Compound & Symmetry & System & Theory & Remark & Result & experiment \\
\hline
ordered MgS$_{0.5}$Se$_{0.5}$(11$\bar{2}$0) surface & R3m, rhombohedral & 8.3 Å film & r2SCAN meta-GGA & doubtful: it includes the strain energy of another functional's geometry & specific surface energy 0.57 J/m^2 & - \\
h-MgO & P63/mmc & (11-20) surface, 7.0 Å film & HSE06@PBE & - & calculated VBM–CBM gap 4.59 eV & bulk MgO (magnesia, Fm-3m): band gap 7.8 eV \\
PtPdGeSi(100) surface & Pmn2$_1$, orthorhombic & 5.4 Å film & r2SCAN meta-GGA & - & workfunction 4.70 eV & - \\
ordered AlP$_{0.2}$As$_{0.8}$(100) surface & I$\bar{4}$m2, tetragonal & 4.0 Å film & DFT-LDA & - & calculated VBM–CBM gap 1.95 eV & - \\
PtCuAl$_3$ & P3m1, trigonal & neutral Va$_{\mathrm{Cu}}$, 30-atom cell & DFT (PBE) & - & N(E) within ~0.4 eV of E$_F$ 0.233 states/eV per atom & - \\
Ni3Zn2Pt & C2/m & - & DFT (PBE) & - & average volume per atom 12.6 A^3/atom & - \\
Ni$_{12}$AlGeSi$_2$ & I4/mmm, tetragonal & - & SevenNet-0 (machine-learned potential) & - & transverse elastic wave velocity in the polycrystal 2.543 km/s; θ$_D$ from the mean sound velocity 383.8 K & - \\
KI & Immm, orthorhombic & Te$_{\mathrm{I}}$, under -2.25% of biaxial strain in the (110) plane, 6.25% Te & DFT (PBEsol) & - & a-axis lattice constant 4.849 angstrom; unit-cell parameter b 5.085 angstrom; length of lattice vector c 6.857 angstrom; average distance from the impurity site to the 6 nearest atoms 3.510 angstrom; ΔV$_{atom}$/V$_{atom}$ 0.588 % & - \\
beta-Si3N4 & P63/m & (0001) surface, 7.3 Å film & HSE06 hybrid DFT & - & conduction band minimum below the vacuum level 3.50 eV & Si3N4 (amorphous): electron affinity 2.1 eV \\
PbSi5Ge6 & P3m1 & Bi substituting for Ge (site 2 of 6), 1 in 18 & LAK & doubtful: it includes the strain energy of another functional's geometry & energy of substitution 1.73 eV & - \\
Zr2Sn2S7Se & Cm & P substituting for S (site 5 of 5), 1 in 14 & DFT (PBE) & - & a-axis lattice constant 13.25 angstrom; unit-cell parameter b 7.554 angstrom; length of lattice vector c 7.346 angstrom; average distance from the impurity site to the 3 nearest atoms 2.669 angstrom; ΔV$_{atom}$/V$_{atom}$ 1.815 % & - \\
Ce2LaO3 & P-3m1 & neutral O vacancy (next to 6 Ce), 24-atom cell, from the pure elements & MACE-MPA-0 (machine-learned potential) & - & energy of formation 6.89 eV & - \\
rutile-type SiO$_2$(001) surface & - & 8.0 Å film & DFT (PBE) & - & ionization potential 6.74 eV & SiO2 (amorphous): ionisation energy 9.4 eV \\
monoclinic InGaO3 & C2/m & - & DFT-LDA & - & average volume per atom 12.2 A^3/atom & InGaO3 (P63/mmc): volume 11.42 Å³/atom (diffraction) \\
ScInN2 & Pmmn & (010) surface, 9.1 Å film & LAK & - & calculated VBM–CBM gap 1.89 eV & - \\
B27 FeB(010) surface & - & 8.8 Å film & DFT (PBE) & - & average distance from each atom to its closest neighbor 1.935 angstrom; vertical distance between the film's topmost and bottommost nuclei 7.306 angstrom; separation of the closest pair of atoms 1.763 angstrom & - \\